Calculated properties

Crystal & Space group & Theory & Volume [Å³ per atom] & observed \\
\hline
AlB2-type tantalum diboride & - & RPBE & 9.3 & volume = 8.93 Å³/atom (diffraction) \\
epsilon-iron monosilicide & #198 & LDA & 10.4 & - \\